1. TiPtAl₂ in P4/mmm: MACE-MPA-0 (machine-learned potential) modulus of rigidity (Hill average) 62.88 GPa, Young's modulus (Voigt–Reuss–Hill average) 166.0 GPa, C11 229.5 GPa, C12 94.77 GPa, C13 134.2 GPa, C33 199.7 GPa
2. Pd₇Al in I4/mmm: PET-OMAD-S (machine-learned potential) modulus of rigidity (Hill average) 49.81 GPa, Young's modulus (Voigt–Reuss–Hill average) 137.2 GPa, C11 217.6 GPa, C12 168.0 GPa, C13 172.5 GPa, C33 222.5 GPa
3. MgTi₄Co₅ in P4/mmm: SevenNet-0 (machine-learned potential) modulus of rigidity (Hill average) 35.87 GPa, Young's modulus (Voigt–Reuss–Hill average) 99.46 GPa, C11 177.1 GPa, C12 127.1 GPa, C13 132.9 GPa, C33 172.8 GPa
4. Na₂MgCl₂Br₂ in Cmmm: SevenNet-0+D3(BJ) (machine-learned potential) modulus of rigidity (Hill average) 12.18 GPa, Young's modulus (Voigt–Reuss–Hill average) 30.63 GPa, Hill-averaged Poisson ratio 0.257, polycrystalline P-wave velocity 3.595 km s⁻¹, S-wave velocity of the polycrystalline material 2.055 km s⁻¹, θD from the mean sound velocity 233.2 K
5. Ta₇Pt₆ in R3̄m: EAM (force field) modulus of rigidity (Hill average) 42.31 GPa, Young's modulus (Voigt–Reuss–Hill average) 117.7 GPa, C11 248.1 GPa, C12 146.3 GPa, C13 144.0 GPa, C33 247.0 GPa
6. Pt₂Au₃ in I4/mmm: MACE-MPA-0 (machine-learned potential) modulus of rigidity (Hill average) 35.29 GPa, Young's modulus (Voigt–Reuss–Hill average) 98.93 GPa, C11 231.2 GPa, C12 117.6 GPa, C13 153.1 GPa, C33 195.9 GPa
7. Sr₂Ag₂PtO₂Se₂ in I4/mmm: MACE-MPA-0 (machine-learned potential) (remark: doubtful: it relaxed to a cell whose proportions differ from the given one's by over 8%) modulus of rigidity (Hill average) 18.69 GPa, Young's modulus (Voigt–Reuss–Hill average) 51.26 GPa, C11 111.3 GPa, C12 82.24 GPa, C13 56.01 GPa, C33 58.13 GPa
8. CoPt3 in P4/mmm: EAM (force field) modulus of rigidity (Hill average) 71.22 GPa, Young's modulus (Voigt–Reuss–Hill average) 196.0 GPa, C11 383.2 GPa, C12 201.7 GPa, C13 231.2 GPa, C33 292.4 GPa
9. Fe2Mn5 in Immm: MACE-MPA-0 (machine-learned potential) modulus of rigidity (Hill average) 76.71 GPa, Young's modulus (Voigt–Reuss–Hill average) 198.3 GPa, Hill-averaged Poisson ratio 0.292, polycrystalline P-wave velocity 5.592 km s⁻¹, S-wave velocity of the polycrystalline material 3.029 km s⁻¹, θD from the mean sound velocity 453.0 K
10. AuGeSb in F4̄3m: PET-OMat-S (machine-learned potential) modulus of rigidity (Hill average) 6.38 GPa, Young's modulus (Voigt–Reuss–Hill average) 18.66 GPa, C11 99.89 GPa, C12 75.71 GPa, C44 4.03 GPa, Hill-averaged Poisson ratio 0.463
11. Ag₂CdSnSTe₃ in Cm, Cm-type order, 50% pairs of dissimilar atoms: PBEsol modulus of rigidity (Hill average) 13.65 GPa, Young's modulus (Voigt–Reuss–Hill average) 37.34 GPa, ω_max(Γ) of the simulation cell 313.6 cm^-1, energy per atom referenced to the Cm-ordered phase with 67% unlike pairs 0.983 meV per atom, Hill-averaged Poisson ratio 0.368, polycrystalline P-wave velocity 3.325 km s⁻¹
12. Ag₂CdSnTe₄ in I4̄2m: PET-OMat-S (machine-learned potential) modulus of rigidity (Hill average) 11.70 GPa, Young's modulus (Voigt–Reuss–Hill average) 31.68 GPa, C11 44.72 GPa, C12 32.12 GPa, C13 31.39 GPa, C33 44.76 GPa
13. LaVMnP₂ in I4̄m2: PET-OMat-S (machine-learned potential) modulus of rigidity (Hill average) 41.13 GPa, Young's modulus (Voigt–Reuss–Hill average) 105.9 GPa, C11 123.0 GPa, C12 55.42 GPa, C13 66.95 GPa, C33 123.9 GPa
14. ZrCrGaC in P3m1: MACE-MPA-0 (machine-learned potential) modulus of rigidity (Hill average) 70.45 GPa, Young's modulus (Voigt–Reuss–Hill average) 179.3 GPa, C11 211.2 GPa, C12 77.03 GPa, C13 97.46 GPa, C33 219.9 GPa
15. CdSnF6 in R-3: PBEsol modulus of rigidity (Hill average) 15.16 GPa, Young's modulus (Voigt–Reuss–Hill average) 33.46 GPa, C11 28.26 GPa, C12 -5.50 GPa, C13 15.98 GPa
16. RbBaRhF₆ in F4̄3m: PET-MAD-S 1.6 (machine-learned potential) modulus of rigidity (Hill average) 22.12 GPa, Young's modulus (Voigt–Reuss–Hill average) 56.89 GPa, C11 78.25 GPa, C12 27.30 GPa, C44 20.13 GPa, Hill-averaged Poisson ratio 0.286
17. BaLuO₆I in P312: SevenNet-0 (machine-learned potential) modulus of rigidity (Hill average) 30.85 GPa, Young's modulus (Voigt–Reuss–Hill average) 80.67 GPa, C11 155.0 GPa, C12 82.64 GPa, C13 41.02 GPa, C33 68.06 GPa
18. MgHg₃SeTe₃ in R3m: PET-MAD-S 1.6+D3(BJ) (machine-learned potential) modulus of rigidity (Hill average) 11.90 GPa, Young's modulus (Voigt–Reuss–Hill average) 32.68 GPa, C11 63.14 GPa, C12 35.08 GPa, C13 29.45 GPa, C33 70.85 GPa
19. TlCuF₃ in Pm3̄m: PBEsol (remark: doubtful) modulus of rigidity (Hill average) 28.98 GPa, Young's modulus (Voigt–Reuss–Hill average) 78.37 GPa, C11 119.7 GPa, C12 72.79 GPa, C44 33.38 GPa, Hill-averaged Poisson ratio 0.352
20. Y₂Ni₂O₇ in Fd3̄m: PBEsol modulus of rigidity (Hill average) 106.9 GPa, Young's modulus (Voigt–Reuss–Hill average) 273.1 GPa, C11 327.4 GPa, C12 142.9 GPa, C44 117.9 GPa
21. MnFeB₈ in P2/m: PET-OMat-S (machine-learned potential) modulus of rigidity (Hill average) 185.0 GPa, Young's modulus (Voigt–Reuss–Hill average) 447.6 GPa, Hill-averaged Poisson ratio 0.210, polycrystalline P-wave velocity 10.52 km s⁻¹, S-wave velocity of the polycrystalline material 6.375 km s⁻¹, θD from the mean sound velocity 1086 K
22. U2AsN2 in P-3m1: SevenNet-0 (machine-learned potential) modulus of rigidity (Hill average) 51.91 GPa, Young's modulus (Voigt–Reuss–Hill average) 137.3 GPa, C11 195.9 GPa, C12 99.49 GPa, C13 88.70 GPa, C33 212.1 GPa
23. Pd₂SbTe₃ in P3̄m1: PET-OMat-S (machine-learned potential) modulus of rigidity (Hill average) 22.47 GPa, Young's modulus (Voigt–Reuss–Hill average) 59.11 GPa, C11 89.21 GPa, C12 39.66 GPa, C13 39.63 GPa, C33 68.42 GPa
24. LaAg₃O₄ in Pm3̄n: SevenNet-0 (machine-learned potential) modulus of rigidity (Hill average) 29.16 GPa, Young's modulus (Voigt–Reuss–Hill average) 80.72 GPa, C11 174.3 GPa, C12 86.67 GPa, C44 22.09 GPa, Hill-averaged Poisson ratio 0.384
25. ordered W₀.₅Mo₀.₅O₃ in P4/mmm: PET-OMAD-S (machine-learned potential) modulus of rigidity (Hill average) 120.0 GPa, Young's modulus (Voigt–Reuss–Hill average) 305.8 GPa, C11 590.4 GPa, C12 44.09 GPa, C13 44.98 GPa, C33 587.8 GPa
26. Na₂BeGeP₂ in P3m1: SevenNet-l3i5 (machine-learned potential) modulus of rigidity (Hill average) 19.39 GPa, Young's modulus (Voigt–Reuss–Hill average) 50.59 GPa, C11 122.1 GPa, C12 44.36 GPa, C13 13.37 GPa, C33 50.92 GPa
27. Tl₂HCl in P4/mmm: PBEsol modulus of rigidity (Hill average) 7.51 GPa, Young's modulus (Voigt–Reuss–Hill average) 20.33 GPa, C11 33.30 GPa, C12 29.50 GPa, C13 5.52 GPa
28. PtPd₃Ni₄ in I4/mmm: PET-OMat-S (machine-learned potential) modulus of rigidity (Hill average) 70.58 GPa, Young's modulus (Voigt–Reuss–Hill average) 187.8 GPa, C11 253.5 GPa, C12 145.6 GPa, C13 160.1 GPa, C33 225.1 GPa
29. PbS in I4/mmm: r2SCAN+rVV10 modulus of rigidity (Hill average) 33.05 GPa, Young's modulus (Voigt–Reuss–Hill average) 83.91 GPa; vs experimental value: PbS (Fm-3m): shear modulus = 27.9 GPa (isotropic average of measured elastic constants); PbS (galena, Fm-3m): Young's modulus = 83.3 GPa
30. Ta₂MnRu₃ in P4/mmm: PET-OMat-S (machine-learned potential) modulus of rigidity (Hill average) 88.24 GPa, Young's modulus (Voigt–Reuss–Hill average) 232.9 GPa, C11 339.1 GPa, C12 206.9 GPa, C13 144.0 GPa, C33 291.1 GPa
31. Mg₂CoCuO₆ in R3: PET-OMat-S (machine-learned potential) modulus of rigidity (Hill average) 60.39 GPa, Young's modulus (Voigt–Reuss–Hill average) 159.9 GPa, C11 247.8 GPa, C12 127.2 GPa, C13 100.9 GPa, C33 215.7 GPa
32. In₃Al₂P₂Sb₃ in R3m: PET-OMat-S (machine-learned potential) modulus of rigidity (Hill average) 25.42 GPa, Young's modulus (Voigt–Reuss–Hill average) 64.88 GPa, C11 84.79 GPa, C12 31.20 GPa, C13 26.58 GPa, C33 96.90 GPa